1. PbCd4Se5 (Imm2), -1.5% uniaxial strain along [001]: DFT-PBEsol V/N 30.0 Å³ per atom
2. Co1 Ta1 (P4/mmm, tetragonal): SCAN near-Fermi-level density of states (DOS, window half-width ≈ 0.2 eV) 0.921 states/eV per atom, average Fermi velocity 4.628 10⁵ m/s
3. BaSr3O3 (Imm2): PBEsol+D3 (remark: doubtful) electron effective mass m* 0.26 mₑ
4. ZnCd2HgS4 (I-42m): DFT (r2SCAN) heat of formation -0.69 eV atom⁻¹
5. HP1-SiS2 (P21/c): r²SCAN+D3(BJ) hole eff. mass (directional harmonic avg.) 1.500 mₑ
6. Mn7 Sn1 (I4/mmm, tetragonal): DFT (r2SCAN) (remark: not the ground state; doubtful) heat of formation -0.01 eV atom⁻¹
7. Cd1 Pb1 Sn2 Te4 (Cmmm, orthorhombic): vdW-DF-cx heat of formation -0.34 eV atom⁻¹
8. VSCl (C2/m), -2.4% uniaxial strain along [010]: DFT (LDA) (remark: doubtful: the average over energy may be far from the value at the Fermi level itself, and can even change the other way) near-Fermi-level density of states (DOS, window half-width ≈ 0.2 eV) 0.687 states/eV per atom
9. Ni1 O4 V1 (C2/m, monoclinic), +3% uniaxial strain along [010]: DFT (r2SCAN) longest V–neighbour distance in the first coordination sphere 1.703 Å, ⟨ε⊥⟩ -0.992 %
10. Nb2TaMo6 (C2/m), -4.5% uniaxial strain along [100], other dimensions held: AM05 near-Fermi-level density of states (DOS, window half-width ≈ 0.2 eV) 0.502 states/eV per atom
11. Ba1 Ga1 Pd2 (R3̄m, rhombohedral), -1.5% biaxial strain in the (0001) plane, other dimensions held: rev-vdW-DF2 near-Fermi-level density of states (DOS, window half-width ≈ 0.2 eV) 0.466 states/eV per atom, average Fermi velocity 5.091 10⁵ m/s
12. CaC₂-III (C2/m, monoclinic): DFT-PBEsol V/N 15.7 Å³ per atom; vs experiment: CaC2 (P-1): volume 16.32 Å³/atom (diffraction)
13. B4 In1 Mg1 (P6/mmm, hexagonal): mBEEF heat of formation 0.21 eV atom⁻¹
14. Co2 Mn1 Ni4 Pd1 (Pmmm, orthorhombic): OFR2 magnetization M 1.20 Bohr magnetons per atom
15. Ag3 Cu1 Sn2 (Amm2, orthorhombic): DFT (LDA) (remark: doubtful: it includes the strain energy of another functional's geometry) heat of formation 0.06 eV atom⁻¹
16. Ca1 Se2 Y1 (P6₃/mmc, hexagonal): DFT-PBEsol mass per unit volume 4.930 g/cm³, mean distance to the closest neighbouring atom 2.874 Å, unit cell dimension a 4.016 Å, length of lattice vector c 13.84 Å, min. NN distance for Y 2.854 Å
17. As4 Ca2 Ir3 (P4mm, tetragonal), -0.75% uniaxial strain along [001]: PET-MAD-S 1.6 (machine-learned potential) V/N 19.0 Å³ per atom
18. Mg2 O6 Sc1 V1 (R3, rhombohedral): WC heat of formation -2.95 eV atom⁻¹
19. YZr2Co2 (I4/mmm): PBEsol+DMFT calculated E_gap 0.00 eV
20. Ca3GeO (Imma), +2.25% uniaxial strain along [010]: r²SCAN50 calculated Eg^dir 2.314 eV; vs experiment: unstrained Ca3GeO (Imma): band gap 0.8 eV (powder, diffuse reflectance)
21. Al2 Cu1 Ni1 Ru2 (P4mm, tetragonal): DFT-PBEsol near-Fermi-level density of states (DOS, window half-width ≈ 0.4 eV) 0.852 states/eV per atom
22. Ge1 In1 Na1 S4 (I4̄, tetragonal): WC heat of formation -0.65 eV atom⁻¹
23. y-Y₂Si₂O₇, -0.5% biaxial strain in the (010) plane: DFT (r2SCAN) (remark: doubtful) hole eff. mass (directional harmonic avg.) 4.314 mₑ
24. Ba3 Ge2 O6 Sr1 (P3̄m1, trigonal), on the lattice of Ba3SrSn2O6: DFT (LDA) calculated E_gap 2.16 eV